| formula | space group | case | experimental value | functional | remark | result |
|---|---|---|---|---|---|---|
| SnClI | Pnma, #62 | - | - | HSE06@PBE | - | theoretical energy gap 3.12 eV |
| InSiGe$_2$C$_3$N | Pm, #6 | - | - | r²SCAN | - | V/N 12.3 Å^3/atom |
| vanadium molybdenum selenide (V$_2$MoSe$_6$) | P$\bar{6}$m2, #187 | - | - | rev-vdW-DF2 | - | maximum atom-resolved spin moment 0.814 μB |
| Co$_2$Ir$_4$GaAl intermetallic | P4/mmm, #123 | - | - | GGA-PBEsol | doubtful | magnetocrystalline anisotropy energy (MAE, easy axis positive) 0.052 meV atom⁻¹; E$_{MCA}$/V (easy axis positive) 0.634 MJ/m³ |
| chalcopyrite AgAlS2 | I-42d | +1.5% shear strain between [110] and [001] | - | GLLB-SC | - | hole effective mass (harmonic mean over directions) 0.999 m_e |
| TaNbCo$_4$ intermetallic | P$\bar{3}$m1, #164 | ordered P$\bar{3}$m1 structure with 38% unlike-atom pairs | - | HSE12s | - | magnetic moment 1.60 μB per atom |
| B$_2$CS | I$\bar{4}$2d, #122 | - | - | mBEEF | - | CBM effective mass 0.36 m_e |
| C$_4$H$_4$O$_2$ | P2$_1$, #4 | P = 0.5 GPa | - | rVV10 | doubtful: two programs disagree under rVV10 | hole effective mass (harmonic mean over directions) 3.037 m_e |
| tungsten sulfide (WS$_2$) | - | 2D form, isotropic in-plane strain of -0.5% | - | Stillinger-Weber (force field) | - | softest optical mode frequency at q = 0 (negative if unstable) 277.1 cm^-1 |
| orthorhombic Ba$_2$In$_2$O$_5$ | - | -0.5% (001) biaxial strain | unstrained Ba2In2O5 (Ima2): volume = 16.97 Å³/atom (diffraction) | PET-OMat-S (machine-learned potential) | - | V/N 17.6 Å^3/atom |
| InGa$_3$Sb$_3$As | R3m, #160 | - | - | PET-OMAD-S (machine-learned potential) | without LO-TO splitting | highest optical phonon frequency at Γ 238 cm^-1 |
| Pb$_3$SnSeTe$_2$S | Pmm2, #25 | ordered Pmm2 structure with 62% unlike-atom pairs | - | HSE | - | energy per atom referenced to the Pmm2-ordered phase with 46% unlike pairs 16.51 meV atom⁻¹ |
| In$_3$Ga$_5$Se$_5$S$_3$ | P3m1, #156 | -1.5% (0001) biaxial strain | - | r2SCAN+D3(BJ) | - | V/N 24.6 Å^3/atom |
| rubidium potassium cadmium oxide (RbKCdO$_2$) | I4mm, #107 | under biaxial strain of +3% in the (001) plane, other dimensions fixed | - | mBEEF | doubtful | hole effective mass (harmonic mean over directions) 2.891 m_e |
| Ag8In | I4/mmm | - | - | SOGGA11 | doubtful | DOS within ~0.2 eV of E$_F$ 0.319 states/eV per atom |
| PdFe$_4$Co$_4$Ni intermetallic | P4mm, #99 | - | - | SevenNet-l3i5 (machine-learned potential) | - | compression modulus 203 GPa |